formula & symmetry & functional & result & measured \\
\hline
CrOCl & Pmmn & r2SCAN+U+rVV10 & gap slope with pressure -10.2 meV/GPa; computed gap slope with log volume 0.32 eV; computed least direct gap slope with log volume 0.09 eV; log moment slope with log volume 0.04; hydrostatic bulk modulus 31.5 GPa & bulk modulus = 29 GPa (orthorhombic FeOCl-type layered ambient phase, single crystal, single-crystal x-ray diffraction in diamond anvil cell) \\
La$_{6}$CoSn$_{2}$ & Fm$\bar{3}$m & r²SCAN & nearest neighbours (La–Co) 2.62 Å; nearest neighbours (La–Sn) 3.67 Å & - \\
Ho2Au & Pnma & r²SCAN & states at Fermi level with spin-orbit coupling 0.77 per eV per atom & - \\
Tl2Ba(CO3)2 & R-3m & HSE06 & computed least direct gap 4.57 eV; computed band gap with spin-orbit coupling 4.35 eV; computed least direct gap with spin-orbit coupling 4.35 eV & - \\
Ta2CTeS & P3m1 & r2SCAN+rVV10 & absorption of a small sphere in water (400 to 700 nm) 14 μm²/μm³; absorption of a small sphere in water (700 to 1350 nm) 4.2 μm²/μm³ & - \\
FeWCl5 & C2/c & r2SCAN+U+rVV10 & computed least direct gap 2.93 eV; computed band gap with spin-orbit coupling 2.85 eV & - \\
IrH$_{2}$Cl$_{6}$ & C2/c & r2SCAN+rVV10 & formation energy -0.63 eV per atom & - \\
ZrRh$_{4}$Zn$_{2}$Si & P4/mmm & r²SCAN & reflectance (450 nm) 54 %; reflectance (550 nm) 52 %; reflectance (633 nm) 50 %; reflectance (650 nm) 49 % & - \\
AgBePO$_{4}$ & I$\bar{4}$ & r²SCAN & nearest neighbours (P–O) 1.54 Å; nearest neighbours (Be–O) 1.64 Å; nearest neighbours (Ag–O) 2.40 Å & - \\
CaPdAgZn & R3m & r²SCAN & states at the Fermi level 0.36 per eV per atom & - \\
CaNd$_{2}$Po$_{4}$ & P2/m & r2SCAN+rVV10 & electron mass (along b) 0.23 m_e; electron mass (along [101]) 0.28 m_e; electron mass (along [10−1]) 1.9 m_e & - \\
ScAmO$_{3}$ & Pnma & r²SCAN & nearest neighbours (Sc–O) 2.08 Å; nearest neighbours (Am–O) 2.31 Å & - \\